PW91 run on In2Te3 (Imm2), +3% uniaxial strain along [001] (remark: doubtful: the gap is so narrow that the bands may be crossed or inverted) finished: calculated band gap = 0.07 eV; vs experimental value: unstrained In2Te3 (F-43m): band gap 1.0 eV (298 K)
PBE+D3 run on hexagonal gallium monosulfide, -2.25% biaxial (0001) strain at constant perpendicular cell length finished: calculated band gap = 1.65 eV; vs experimental value: unstrained GaS (beta, hexagonal layered, P63/mmc): band gap 2.62 eV (single crystal, 10 K, optical transmission)
PBE run on titanium(IV) oxide (P4_2/nmc) finished: calculated band gap = 2.45 eV; vs experimental value: TiO2 (phase not stated): band gap 3.0 eV (298 K)
r2SCAN+D3(BJ) run on Na6SbBi (P-6m2) finished: calculated band gap = 0.60 eV
PBE0@PBE run on MgCaC2O6 (R-3), at the lattice parameters of CaCdC2O6 finished: calculated band gap = 7.89 eV
PBEsol run on W2S3Se, 2D slab, at the lattice parameters of Ti2S3Se finished: calculated band gap = 0.92 eV
r2SCAN+D3(BJ)-ATM run on M'-type yttrium orthotantalate finished: calculated band gap = 4.59 eV; vs experimental value: optical gap 5.1 eV (at an unstated temperature, from absorption and luminescence, on a powder)
revPBE+SOC run on TaMoS4 (P-6m2) finished: calculated band gap = 0.00 eV
PBE+D3(BJ) run on rock salt lutetium monosulfide finished: calculated band gap = 0.00 eV
HSE06@PBE run on CsKClI (P4/mmm) finished: calculated band gap = 4.94 eV
revPBE run on Pd3Cu3Sn2 intermetallic (R-3m), at a pressure of 4 GPa finished: calculated band gap = 0.00 eV
SCAN run on Ti2Si3C5 (P3m1) finished: calculated band gap = 1.30 eV